Cu2ZrS3 [C2/m]; r2SCAN+rVV10; computed direct band gap 0.681 eV
monoclinic Sr₃In₂As₄ [C2/m, monoclinic]; HSE12s; computed direct band gap 0.999 eV
Cs2N3Br [P4/mbm], (100) surface, 12.5 Å film; WC; computed direct band gap 3.873 eV
(11-20)-oriented trigonal BaCa₂Br₆ surface [P-31m, trigonal], 7.4 Å thick; r2SCAN; computed direct band gap 5.118 eV
ordered InP₀.₇₅Sb₀.₂₅, thin film exposing the (11-20) face, ≈11-Å-thick layer, film plane {110} in the underlying cubic frame, outermost Sb exchanged for As; HSE06; computed direct band gap 1.414 eV
NbO2I [Pnma], sheet, 2 layers; rev-vdW-DF2; computed direct band gap 0.958 eV
RhBr3 [C2/m], sheet, 2 layers; HISS; computed direct band gap 3.499 eV
(11-20)-oriented rhombohedral ordered LaP₀.₅As₀.₅ surface [R-3m, rhombohedral], 4.3 Å thick; HSE06; computed direct band gap 1.661 eV
tetragonal silver tetraiodomercurate (Ag₂HgI₄) [I-42m, tetragonal]; GW (G0W0 from PBE); computed direct band gap 2.446 eV [observed: Ag2HgI4 (I-4): band gap 2.45 eV (nanostructure, diffuse reflectance)]
monoclinic ZrTeS₄ [C2/m, monoclinic], 2D sheet, number of layers: 2; HSE06+D3; computed direct band gap 1.681 eV
rhombohedral cobalt(III) chloride (CoCl₃) [R-3, rhombohedral], 2D sheet, 1 layer thick; HSE06; computed direct band gap 3.519 eV; reciprocal of the direction-averaged inverse hole effective mass 1.274 m₀
lead sesquioxide (Pb₂O₃), thin film exposing the (001) face, roughly 9 angstroms thick; HISS; computed direct band gap 1.943 eV
hexagonal germanium monosulfide (GeS) [P6₃mc, hexagonal], 2D sheet, 1 layer thick; HISS; computed direct band gap 3.835 eV [observed: bulk GeS (Pnma): smallest direct gap 1.7 eV (single crystal, 20 K, photoreflectance)]
monoclinic HfSn₂S₂Se₄ [C2/m, monoclinic], 2D sheet, 1 layer thick; rev-vdW-DF2; computed direct band gap 0.790 eV
MgCdZn3Te5, (010) film, about 9 Å thick (on the ordered crystal's own axes); LDA; computed direct band gap 1.999 eV
monoclinic PtSSe [C2/m, monoclinic], 2D sheet, 1 layer thick; r2SCAN; computed direct band gap 1.829 eV
(11-20)-oriented trigonal Hg₂ZnSe₃ surface [P3m1, trigonal], 8.4 Å thick; PBEsol; computed direct band gap 0.861 eV
(11-20)-oriented trigonal CaMg₅P₄ surface [P-3m1, trigonal], 6.3 Å thick; HSE12s; computed direct band gap 1.601 eV
(010)-oriented orthorhombic CuBSe₂ surface [Pna2₁, orthorhombic], 3.7 Å thick; PBEsol; computed direct band gap 1.357 eV
In2S3 [Fddd], (010) surface, 8.0 Å film; HISS; computed direct band gap 2.220 eV [observed: bulk In2S3 (β, I41/amd): smallest direct gap 2.03 eV (300 K, optical)]
monoclinic In₂Al₃P₃As₂ [Cm, monoclinic]; HISS+SOC; computed direct band gap 2.595 eV
hexagonal molybdenum ditelluride (MoTe₂) [P-6m2, hexagonal], 2D sheet, 1 layer thick; TASK; computed direct band gap 1.227 eV [observed: bulk MoTe2 (P63/mmc): smallest direct gap 1.06 eV (spectroscopic ellipsometry)]
tetragonal ordered ZnS₀.₈Se₀.₂ [I-4m2, tetragonal]; PBEsol+D3(BJ); computed direct band gap 2.033 eV
(11-20)-oriented rhombohedral Cd₄SnS₄Se surface [R3m, rhombohedral], 3.9 Å thick; HSE06; computed direct band gap 2.988 eV